First-principles data

* C8H18N2O4 [C2/m]: PET-OMat-S+D3(BJ) (machine-learned potential) (remark: without LO-TO splitting) highest zone-center phonon 3075 cm-1
* ZrTiMoCo [P4mm]: PET-OMat-S (machine-learned potential) (remark: without LO-TO splitting) highest zone-center phonon 276 cm-1
* YRhC [P42/mmc]: PET-OMat-S (machine-learned potential) (remark: without LO-TO splitting) highest zone-center phonon 773 cm-1
* Ni2AuIn4 [R-3m]: SevenNet-l3i5 (machine-learned potential) (remark: without LO-TO splitting) highest zone-center phonon 169 cm-1
* LaGa2 [P6/mmm], uniaxial [1-100] strain of +2%: HISS (remark: without LO-TO splitting) highest zone-center phonon 252 cm-1
* Cr7Ni [Im-3m]: PET-OMat-S (machine-learned potential) (remark: without LO-TO splitting) highest zone-center phonon 329 cm-1
* Hf2MnRu3 [R-3m]: PET-OMat-S (machine-learned potential) (remark: without LO-TO splitting) highest zone-center phonon 307 cm-1
* Heusler VFe2Al, +1% biaxial strain parallel to (001): LDA (remark: without LO-TO splitting) highest zone-center phonon 393 cm-1
* CrRu2ZnN [P4/mmm]: SevenNet-0 (machine-learned potential) (remark: without LO-TO splitting) highest zone-center phonon 464 cm-1
* Pt6Al [R-3]: EAM (force field) (remark: without LO-TO splitting) highest zone-center phonon 203 cm-1
* GdRhGa [Cmcm]: PET-OMat-S (machine-learned potential) (remark: without LO-TO splitting) highest zone-center phonon 195 cm-1
* Pb6Zn4Se4TeS5 [Pm]: PET-MAD-S 1.6 (machine-learned potential) (remark: without LO-TO splitting) highest zone-center phonon 297 cm-1
* Ca3Al3Ge2NbO14 [P321]: PBEsol (remark: without LO-TO splitting) highest zone-center phonon 846 cm-1
* Cu5Pt7 [P3m1]: PET-OMat-S (machine-learned potential) (remark: without LO-TO splitting) highest zone-center phonon 240 cm-1
* CdNiC2O6 [R-3]: SevenNet-0 (machine-learned potential) (remark: without LO-TO splitting) highest zone-center phonon 1347 cm-1
* C8H20AsLiO4 [C2/c], at p = 3 GPa: SevenNet-l3i5+D3(BJ) (machine-learned potential) (remark: without LO-TO splitting) highest zone-center phonon 3153 cm-1
* CaSrCrSnO6 [F-43m]: MACE-MPA-0 (machine-learned potential) (remark: without LO-TO splitting) highest zone-center phonon 756 cm-1
* RbUO3Cl [P21/m], uniaxial [100] strain of +2%: r2SCAN (remark: without LO-TO splitting) highest zone-center phonon 836 cm-1
* CaMgFeGa2 [P4/mmm]: PET-OMat-S (machine-learned potential) (remark: not the ground state; without LO-TO splitting) highest zone-center phonon 422 cm-1
* scheelite-type calcium molybdate [I41/a]: PBEsol (remark: without LO-TO splitting) highest zone-center phonon 874 cm-1 [experiment: highest zone-centre phonon 877 cm⁻¹ (Raman spectroscopy)]
* Ta6AgAu [Pm-3]: EAM (force field) (remark: without LO-TO splitting) highest zone-center phonon 198 cm-1
* BaAl2S4 [I422]: PBEsol (remark: without LO-TO splitting) highest zone-center phonon 505 cm-1
* Y3Sb2Bi [P-3m1]: PET-OMat-S (machine-learned potential) (remark: without LO-TO splitting) highest zone-center phonon 167 cm-1
* D1a TiCu4: PET-OMat-S (machine-learned potential) (remark: without LO-TO splitting) highest zone-center phonon 258 cm-1
* ZrTi2SnS8 [P2]: GFN1-xTB (tight binding) (remark: doubtful: it relaxed to a cell whose proportions differ from the given one's by over 8%; without LO-TO splitting) highest zone-center phonon 355 cm-1
* Cu4ZnAl [C2/m]: PET-OMAD-S (machine-learned potential) (remark: without LO-TO splitting) highest zone-center phonon 312 cm-1
* MnIr4Ge6 [I-42m]: PBEsol (remark: not the ground state; without LO-TO splitting) highest zone-center phonon 313 cm-1
* AuAg2Bi4 [C2/m]: PBEsol (remark: without LO-TO splitting) highest zone-center phonon 128 cm-1
* Sc2NbSb [P4/mmm]: PET-OMat-S (machine-learned potential) (remark: without LO-TO splitting) highest zone-center phonon 240 cm-1
* LaSn2TaO6 [R-3]: SevenNet-0 (machine-learned potential) (remark: without LO-TO splitting) highest zone-center phonon 675 cm-1
* yttrium platinum borocarbide (YPt2B2C) [I4/mmm]: PET-OMat-S (machine-learned potential) (remark: without LO-TO splitting) highest zone-center phonon 1332 cm-1
* BaSr3Hf4O12 [Amm2]: MACE-MPA-0 (machine-learned potential) (remark: without LO-TO splitting) highest zone-center phonon 775 cm-1